Calculated properties

According to GGA-PBEsol, BaAl2Zn2 (#139) has an E_form of -0.3 eV atom⁻¹.
At the HISS level, Ga3Al2N4P (#8) (+2% biaxial strain in the (010) plane) shows a theoretical bandgap energy of 1.5 eV.
According to DFT-LDA, MgCuTe2 (#38) has a density of states within about 0.2 eV of the Fermi energy of 0.385 states/eV per atom, a mean magnitude of the group velocity on the Fermi surface of 5.513 10⁵ m/s, a Drude plasma energy ħω_p averaged over directions of 3.696 eV and a mean ρ_0 × λ over crystal directions of 21.26 10⁻¹⁶ Ω m².
At the GGA-PBEsol level, AgNiCu2 (#25) shows a lowest zone-center optical phonon frequency (negative if imaginary) of 121.7 cm⁻¹, a λ of 0.093 and an electronic MFP λ_e (T = 300 K) of 32.22 nm.
At the PET-OMat-S (machine-learned potential) level, GdIr (#194) shows a volume of 23 A^3/atom.
According to MACE-MPA-0+D3(BJ) (machine-learned potential), Sc2O2S (#164) has an elastic modulus C44 of 84.41 GPa, a ν_H of 0.261, a longitudinal sound velocity v_l (polycrystalline) of 7.719 km/s, a transverse wave speed c_T in a polycrystalline solid of 4.389 km/s and a θ_D^el of 611.4 K.
According to HSE, SrAu2SiSSe3 (#1) has an effective mass of electrons of 0.29 m_0.
According to optB88-vdW+U, YTiNO2 (#24) has a theoretical bandgap energy of 1.8 eV.
According to GGA-PBEsol, LaSb2O4I (#123) (remark: without LO-TO splitting) has an ω_max(Γ) of 500 cm⁻¹.
At the PET-OMAD-S (machine-learned potential) level, SiS2 (#33) (+1.5% biaxial strain in the (001) plane, other dimensions held) (remark: without LO-TO splitting) shows an ω_max(Γ) of 557 cm⁻¹. Measurements on unstrained SiS2 (bulk chain structure of edge-sharing tetrahedra, Ibam) find a highest zone-centre phonon of 630 cm⁻¹ (Raman).
According to r²SCAN, CdMg2Se3 (#71) has a lowest zone-center optical phonon frequency (negative if imaginary) of 74.07 cm⁻¹, a ⟨ε_∞⟩ of 6.890 and a directionally averaged long-wavelength refractive index of 2.625.
According to HSE, Zr2Cd (#139) has a density of states within about 0.2 eV of the Fermi energy of 0.566 states/eV per atom and a mean magnitude of the group velocity on the Fermi surface of 4.070 10⁵ m/s.
At the PET-OMAD-S (machine-learned potential) level, In2BiSb (#115) shows a volume of 36 A^3/atom.
According to HSE, Co3MgC (#221) (on the lattice of Co3ZnC) (remark: doubtful; without LO-TO splitting) has an ω_max(Γ) of 657 cm⁻¹.
According to SCAN, WPt3 (Pmmm) has a theoretical bandgap energy of 0.0 eV.
At the PET-OMAD-S+D3(BJ) (machine-learned potential) level, ordered Mg0.2Cd0.8Se0.8S0.2 (#1) shows an E_form of -0.7 eV atom⁻¹.
At the GGA-PBEsol level, CaPdBr5 (#15) shows an E_form of -1.2 eV atom⁻¹.
According to GGA-PBEsol, KAuCl2 (#194) has an effective mass of electrons of 0.71 m_0.
At the PET-OMAD-S (machine-learned potential) level, BaMg3Se4 (#221) shows a θ_D^el of 297.4 K.
According to r²SCAN, Cs2Rb2OIBr (#107) (remark: without LO-TO splitting) has an ω_max(Γ) of 240 cm⁻¹.
According to r²SCAN, ordered Ba0.5Sr0.5Li2 (#71) has a density of states within about 0.2 eV of the Fermi energy of 0.703 states/eV per atom.
According to TM, NiAl4Si (#123) has a volume of 16 A^3/atom.
At the WC level, Pt5Cd (#65) shows a theoretical bandgap energy of 0.0 eV.
At the GGA-PBEsol level, tetragonal LaVO4 (#141) (at 3 GPa) shows a lowest zone-center optical phonon frequency (negative if imaginary) of 54.20 cm⁻¹, a ⟨ε_∞⟩ of 4.310, a directionally averaged long-wavelength refractive index of 2.076 and a n_e − n_o of 0.221.